Cs₂CuScBr₆ [#225] by r2SCAN+rVV10 → formation energy from the elements -1.71 eV per atom
Na₃ZnMnO₅ [#4] by DFT (r2SCAN) → formation energy from the elements -1.76 eV per atom
CoPt3Sn2Se12 [P2] by r2SCAN+rVV10 → formation energy from the elements -0.41 eV per atom
gallium triiodide [#194] by HSE06+D3 → formation energy from the elements -0.33 eV per atom; vs experiment: GaI3 (orthorhombic): formation enthalpy = -238.9 kJ/mol, or -0.619 eV/atom
HgPt₂I₆ [#12] by r2SCAN+rVV10 → formation energy from the elements -0.17 eV per atom
NaCuAlF₆ [#99] by DFT (r2SCAN) → formation energy from the elements -2.96 eV per atom
Be₃Ti₇N₉ [#160] by DFT (PBE) → formation energy from the elements -1.50 eV per atom
lead carbonate [#167] by PBE0 → formation energy from the elements -1.40 eV per atom; vs experiment: PbCO3 (cerussite, Pnma): formation enthalpy = -699.2 kJ/mol (298.15 K)
HfPd [#62] by DFT (r2SCAN) → formation energy from the elements -0.67 eV per atom; vs experiment: HfPd (Cmcm): formation enthalpy = -134.8 kJ/mol (high-temperature mixing calorimetry at 1400 K)
6H-BTO by hybrid DFT (HSE06) → formation energy from the elements -3.22 eV per atom; vs experiment: BaTiO3 (P4mm): formation enthalpy = -1659.8 kJ/mol (298 K)
LaAcMo2N6 [R3] by DFT (r2SCAN) → formation energy from the elements -1.09 eV per atom
TaNi₄Ir₄Si [#115] by DFT (r2SCAN) → formation energy from the elements -0.41 eV per atom
enargite-type copper thiophosphate by r2SCAN+D3 → formation energy from the elements -0.37 eV per atom
NiCrSiO₅ [#15] by r2SCAN+U → formation energy from the elements -2.12 eV per atom
K₃Na₃Lu₈O₁₅ [#156] by r2SCANh → formation energy from the elements -3.14 eV per atom
Ag₂SnGeSe₄ [#23] by r2SCAN+rVV10 → formation energy from the elements -0.24 eV per atom